Computed values

formula, space group, case, method, result, expt.
ordered FrNa0.5Li0.5Se, #115, -, r2SCAN, calculated direct band gap 2.456 eV, -
Bi4P4Se8TeS3, Pm, -, HSE06+D3(BJ), calculated direct band gap 0.294 eV, -
HfSeH2, #160, -, HSE06, calculated direct band gap 1.306 eV; Voigt–Reuss–Hill shear modulus 76.99 GPa; polycrystalline Young's modulus (Hill) 188.3 GPa; stiffness matrix element C11 244.8 GPa; stiffness matrix element C12 68.20 GPa; stiffness matrix element C13 37.48 GPa, -
Li6PO5Br, #216, (001) plane strained biaxially by +1.5%, HSE06, calculated direct band gap 6.972 eV; strain energy 1.536 meV per atom; average in-plane stress (tensile positive) 1.746 GPa, -
In2Cu2Hf2Se5S, Pm, +3% uniaxial strain along [100], LDA, calculated direct band gap 0.355 eV, -
chalcopyrite copper gallium disulfide, #122, -, HSE06, calculated direct band gap 2.198 eV, "band gap 2.4 eV (chalcopyrite, direct)"
ZnAgCsSe2, #67, at the lattice parameters of CsAuZnSe2, GW (G0W0 from r2SCAN), calculated direct band gap 3.396 eV, -
NiCl2, P21/c, on the lattice of PdCl2, HSE06, calculated direct band gap 2.907 eV, "unstrained NiCl2 (R-3m): band gap 4.7 eV (single crystal, 100 K, photoconductivity)"
C5H5ClIN, #11, -, r2SCAN+D3(BJ)-ATM, calculated direct band gap 2.378 eV, -
Zn3Pb3SeTe5, #156, -, PBE0@PBE, calculated direct band gap 1.757 eV, -
Pb6Cd2TeSSe6, I4mm, -, HSE06, calculated direct band gap 0.602 eV, -
CdNa4As2, #166, -, HSE06, calculated direct band gap 1.206 eV; harmonic average of the effective mass of holes over crystal directions 0.639 m_0, -
ordered Mg0.5Hg0.5Te0.125S0.125Se0.75, #8, -, PBE0, calculated direct band gap 1.394 eV, -
Sc3SbIn2F14, #44, -, PBEsol, calculated direct band gap 3.789 eV, -
MgSr2O2I2, #12, (001) plane strained biaxially by -1%, HSE06, calculated direct band gap 4.506 eV; strain energy 1.479 meV per atom; average in-plane stress (tensile positive) -0.918 GPa, -
Pb3CdS3Se, #160, -, HSE06, calculated direct band gap 1.146 eV, -